DFT results

Q: What does PBE0@PBE give for W3MoSe4Te4 (Pmm2)?
A: The calculated energy gap is 1.73 eV.

Q: What does r²SCAN give for O₈Si₃Sn (#5)?
A: The calculated energy gap is 4.06 eV.

Task: estimate the HSE06 result for Sc3Al2GaN6 (R3).
Answer: calculated energy gap 3.98 eV

Q: What does PBEsol+D4 give for cubic LaAlO3 (Pm-3m)?
A: The calculated energy gap is 3.46 eV.
Experimentally, LaAlO3 (amorphous) has a band gap of 5.6 eV.

Q: What does revTPSS give for CdSSeZn (#156) (-2.25% equibiaxial strain in (0001))?
A: The calculated energy gap is 0.81 eV.
Experiment gives Cd0.5Zn0.5S0.5Se0.5 (wurtzite, P63mc) a band gap of 2.43 eV (film, 300 K, optical transmission).

Task: estimate the GFN1-xTB (tight binding) result for 24R-SiC (R3m).
Answer: calculated energy gap 2.13 eV
In experiments on it, the band gap is 2.73 eV (24R, indirect, exciton energy gap (exciton binding energy not added), low temperature, optical absorption and luminescence).

Task: estimate the r²SCAN result for AgCuSn (#139) (uniaxial strain ε = -1% along [110]).
Answer: calculated energy gap 0.00 eV

Task: estimate the PBE result for AlBGa₂N₄ (#6) (-3% equibiaxial strain in (001)).
Answer: calculated energy gap 2.11 eV

Task: estimate the PBE result for W3VS7Se (P3m1).
Answer: calculated energy gap 0.00 eV

Q: What does PBE+D3(BJ) give for Sb2O5 (Cmcm)?
A: The calculated energy gap is 0.48 eV.
In experiments on Sb2O5 (phase not stated), the band gap is 3.0 eV (anodic passive film on the metal).

Q: What does PBE give for ClOY (#129) (lattice parameters set to CeOCl values)?
A: The calculated energy gap is 4.67 eV.

Q: What does SCAN give for BaHf₂O₆Pb (#25) (uniaxial strain ε = +2.4% along [001])?
A: The calculated energy gap is 4.12 eV.

Q: What does GFN1-xTB (tight binding) give for Ge₄Si₃Sn (#115) (uniaxial strain ε = +0.8% along [001])?
A: The calculated energy gap is 0.26 eV.

Task: estimate the r2SCAN+D3(BJ)+SOC result for β-pyrochlore CsO₆Os₂.
Answer: calculated energy gap 0.00 eV
As measured, it has a band gap of 0 eV (β-pyrochlore, a metal, no gap).

Q: What does PBEsol give for zinc-blende AlAs (#216) (+6.75% [110]/[001] shear strain)?
A: The calculated energy gap is 0.93 eV.
As measured, unstrained AlAs (cubic, F-43m) has a band gap of 2.16 eV (indirect).

Q: What does GW (G₀W₀@LDA) give for PbTe (#194)?
A: The calculated energy gap is 1.33 eV.
Experiment gives PbTe (Fm-3m) a band gap of 0.29 eV (bulk).